## ordered Ba0.5Ca0.5CO3 (space group No. 15)
DFT-r2SCAN results
formation energy: -2.43 eV/atom

## MgCo2 (space group P63/mmc)
DFT-r2SCAN results
formation energy: 0.02 eV/atom

## LiLa2Te4 (space group No. 11)
r²SCAN+rVV10 results
formation energy: -1.57 eV/atom

## CoIrSb2 (space group No. 164)
DFT-r2SCAN results
formation energy: -0.15 eV/atom

## Ba2Pd3Ga5 (space group Ibam)
DFT-r2SCAN results
formation energy: -0.65 eV/atom

## CsRuP2O7 (space group No. 5)
DFT-r2SCAN results
formation energy: -2.04 eV/atom

## Nb5Te8 (space group No. 12)
r²SCAN+rVV10 results
formation energy: -0.53 eV/atom

## CaLa2Te3 (space group No. 164)
r²SCAN+rVV10 results
formation energy: -1.85 eV/atom

## half-Heusler TaIrSn
DFT-r2SCAN results
formation energy: -0.62 eV/atom

## La2Pt4Zn3Ga (space group No. 115)
DFT-r2SCAN results
formation energy: -0.92 eV/atom

## AgScW2O8 (space group No. 1)
DFT-r2SCAN results
formation energy: -2.36 eV/atom

## Sc4CoIn (space group No. 71)
DFT-r2SCAN results
formation energy: -0.34 eV/atom

## GeB2S4 (space group No. 66)
DFT-r2SCAN results
formation energy: -0.32 eV/atom

## SrNiRhGa2 (space group No. 119)
DFT-r2SCAN results
formation energy: -0.57 eV/atom

## Pt2AuGe4 (space group No. 12)
DFT-r2SCAN results
formation energy: -0.23 eV/atom

## Y6CuZn5 (space group No. 71)
DFT-r2SCAN results
formation energy: -0.35 eV/atom

## Na5Nd4Si4O16F (space group No. 82)
DFT-r2SCAN results
formation energy: -3.14 eV/atom

## PbMgTeO6 (space group P-31c)
DFT-r2SCAN results
formation energy: -1.50 eV/atom

## Ba2Ag4Ga3Sn (space group No. 115)
DFT-r2SCAN results
formation energy: -0.32 eV/atom

## B2 HfPt
DFT-r2SCAN results
formation energy: -1.01 eV/atom
lab value: HfPt (Cmcm): formation enthalpy -226 kJ/mol (experimental value quoted from Gachon et al.)

## t-platinum dibismuthide
r²SCAN+rVV10 results
formation energy: -0.22 eV/atom

## hexagonal americium triiodide
r²SCAN+rVV10 results
formation energy: -1.33 eV/atom

## C16H6CoN10 (space group No. 14)
r²SCAN+rVV10 results
formation energy: 0.33 eV/atom

## K2Tl(CO3)2 (space group No. 12)
DFT-r2SCAN results
formation energy: -1.56 eV/atom

## SrSb2Te4 (space group Cmcm)
r²SCAN+rVV10 results
formation energy: -0.59 eV/atom

## C10H16MoN6 (space group P-1)
r²SCAN+rVV10 results
formation energy: -0.07 eV/atom

## Hf3B2Bi (space group No. 194)
DFT-r2SCAN results
formation energy: -0.57 eV/atom

## C16H10Cu3N7S3 (space group P1)
r²SCAN+rVV10 results
formation energy: 0.07 eV/atom

## BaYMg2Au4 (space group R-3m)
DFT-r2SCAN results
formation energy: -0.72 eV/atom

## La2IrCuC (space group No. 123)
DFT-r2SCAN results
formation energy: -0.42 eV/atom

## Ti13Sn3 (space group No. 6)
DFT-r2SCAN results
formation energy: -0.23 eV/atom

## BaAg4Al (space group P-6m2)
DFT-r2SCAN results
formation energy: -0.16 eV/atom